DFT results

Formula; Symmetry; System; Functional; Remark; Magnetic moment [Bohr magnetons per atom]; experiment
MoO6V3; R3; constrained to the Nb3MoO6 lattice; DFT-LDA; doubtful; 0.3; -
HfMoSe8V2; Cmmm; -; HSE06 hybrid DFT; -; 0.3; -
Cu2MnO4Sn; Pmn2_1; -; PBE+U; -; 0.6; -
As2BaCo2; I4/mmm; -; DFT (PBEsol); -; 0.0; -
Br2Cl2MnZn; C2/m; -; r²SCAN0; -; 0.8; -
CuNiMn4O8; F-43m; -; DFT (PBE); -; 0.8; -
CoRh; P-6m2; (0001) in-plane biaxial strain of +1%; DFT (PBEsol); -; 1.2; -
ilmenite NiO3Ti; -; -; DFT (PBEsol); -; 0.4; saturation moment per atom = 0.446 μB (in a saturating field, 1.5 K, pulsed-field magnetisation)
Mn4SeTe3; Pmm2; applied [100]–[001] shear of +5.4%; rev-vdW-DF2; -; 0.0; -
La2NiO6Ti; P4/mmm; -; r2SCAN meta-GGA; doubtful; 0.2; -
Ca2RuO4; Cmce; -; DFT (PBEsol); -; 0.2; -
AuCuTe4V2; P-6m2; -; DFT (PBE); -; 0.5; -